Computed values

Calculations on Au2ZnSiSe4 (space group I-4) with hybrid DFT (HSE06) yield a volume of 23.9 Å³/atom.
Calculations on Pb4SiGe3 (space group P3m1) (-2.25% biaxial strain in the (10-10) plane) with AM05 yield a volume of 30.9 Å³/atom.
With hybrid DFT (HSE06), we obtain for Hf2NbV5S12 (space group P1) a volume of 19.8 Å³/atom.
With MACE-MPA-0 (machine-learned potential), we obtain for rhombohedral Mg3HgS3Se (space group No. 160) a volume of 25.1 Å³/atom.
Calculations on orthorhombic MoWTi2S2Se6 (space group No. 25) (-2% biaxial strain in the (010) plane) with r²SCAN+D3(BJ) yield a volume of 19.9 Å³/atom.
Calculations on triclinic HgCu2Cl3I (space group No. 1) with hybrid DFT (HSE06) yield a volume of 27.6 Å³/atom.
With hybrid DFT (HSE06), we obtain for rhombohedral Sn3Ge2 (space group No. 160) a volume of 30.0 Å³/atom.
Calculations on 3C-AlN (-1.5% uniaxial strain along [111]) with MEAM (force field) yield a volume of 10.3 Å³/atom. As measured, unstrained AlN (P63mc) has a volume of 10.43 Å³/atom (diffraction).